compound, symmetry, system, theory, remark, result, experimental value
InScO3, Imma, on the lattice of YScO3, mBJ, -, calculated E_g^dir 2.890 eV, -
Mn4Pt3Ni, P4/mmm, on the lattice of Mn4Co3Ni, DFT-r2SCAN, -, ⟨d_NN⟩ 2.462 Å; average of the 8 shortest interatomic distances from the Pt site 2.513 Å, -
Bi4Ga4HgTe, "R3m, No. 160", -, DFT-r2SCAN, -, crystallographic density D_x 7.319 g cm⁻³; ⟨d_NN⟩ 2.740 Å; lattice parameter along the a axis 4.520 Å; lattice parameter c 55.52 Å; average of the 4 shortest interatomic distances from the Bi site 2.762 Å, -
W2Nb2C3, "R3m, No. 160", -, DFT-PBEsol, -, mean atomic volume 11.6 A^3/atom, -
InTi4C2Se, "P-6m2, No. 187", -, DFT-r2SCAN, -, "e-ph resistivity at room temperature (I ∥ ab) 14.18 micro-ohm cm; ρ_c (phonon-limited, 300 K) 34.00 micro-ohm cm; EPC constant λ 0.138; electron mean free path λ (300 K) 15.34 nm", -
Sr2SCl2, "P-3m1, No. 164", -, HSE06+D3, -, calculated E_g^dir 5.235 eV, -
MoTiGe, "I4/mmm, No. 139", -, MACE-MPA-0 (machine-learned potential), -, lowest optical-branch frequency at the BZ center (negative for an imaginary mode) 111.2 cm^-1, -
ZrLu3, "Pm-3m, No. 221", -, DFT-HSE06, -, bulk modulus 48 GPa, -
Mo2W, "P-1, No. 2", (010)-plane biaxial strain: +1.5%, PET-MAD-S 1.6 (machine-learned potential), -, total energy per atom referenced to zero strain 7.882 meV atom⁻¹; mean in-plane stress (negative in compression) 5.271 GPa, -
MnRhPtAl, F-43m, on the lattice of MnCoPtAl, WC, -, net magnetization 1.12 Bohr magnetons per atom, -
CaF2, Fm-3m, -, DFT (LDA), -, mean atomic volume 12.9 A^3/atom, volume 13.59 Å³/atom (diffraction)
Pb2Ge3, "R-3m, No. 166", -, PET-MAD-S 1.6 (machine-learned potential), doubtful: it relaxed to a cell whose proportions differ from the given one's by over 8%, Hill-averaged shear modulus G_H 12.03 GPa; Hill-averaged Young's modulus 32.97 GPa; C11 57.01 GPa; C12 24.20 GPa; C13 42.88 GPa; C33 63.15 GPa, -
Zn5Se2Te3, "R3m, No. 160", -, MACE-MPA-0+D3(BJ) (machine-learned potential), -, Hill-averaged shear modulus G_H 20.21 GPa; Hill-averaged Young's modulus 53.83 GPa; C11 85.79 GPa; C12 39.17 GPa; C13 32.60 GPa; C33 98.92 GPa, -
AlRu2Nb, "Fm-3m, No. 225", (001)-plane biaxial strain: +0.5%, DFT-HSE06, without LO-TO splitting, top zone-centre optical mode 312 cm^-1, -
ScCaSe2, "P4/mmm, No. 123", -, rSCAN, -, density of states within about 0.2 eV of the Fermi energy 0.420 states/eV per atom; average electron speed at the Fermi level 5.527 10⁵ m/s, -
Pd7Fe, Fm-3m, -, DFT-PBEsol, -, bulk modulus 202 GPa, -
LiTaIrIn, F-43m, -, DFT-PBEsol, -, m_h* (harmonic average over directions) 0.317 mₑ; Hill-averaged shear modulus G_H 82.40 GPa; Hill-averaged Young's modulus 214.4 GPa; C11 247.9 GPa; C12 145.1 GPa, -
SrS2, "I4/mcm, No. 140", -, DFT-PBEsol, -, Hill-averaged shear modulus G_H 30.96 GPa; Hill-averaged Young's modulus 78.06 GPa; C11 87.31 GPa; C12 54.79 GPa; C13 28.00 GPa, -
ZrYBa2O6, "C2/m, No. 12", (001)-plane biaxial strain: -1.2%, DFT-r2SCAN, -, lattice parameter along the a axis 10.39 Å; unit cell dimension b 5.996 Å; lattice parameter c 6.128 Å; crystallographic density D_x 5.830 g cm⁻³; ⟨d_NN⟩ 2.232 Å; shortest center-to-vertex distance in the Zr coordination polyhedron 2.090 Å, -
GaAlN2, R-3m, at 1.5 GPa, DFT-r2SCAN, -, mean atomic volume 8.8 A^3/atom, -
BiZnMgK3O6, "C2, No. 5", -, DFT-PBEsol, without LO-TO splitting, top zone-centre optical mode 530 cm^-1, -
FeB2, "P6/mmm, No. 191", same cell size and shape as MoB2, DFT-HSE06, -, calculated electronic band gap 0.00 eV, -
V3Ta2TiC6, P4mm, -, HSE12, -, mean atomic volume 9.8 A^3/atom, -
TaWTi2C4, P3m1, -, SOGGA, -, mean atomic volume 10.6 A^3/atom, -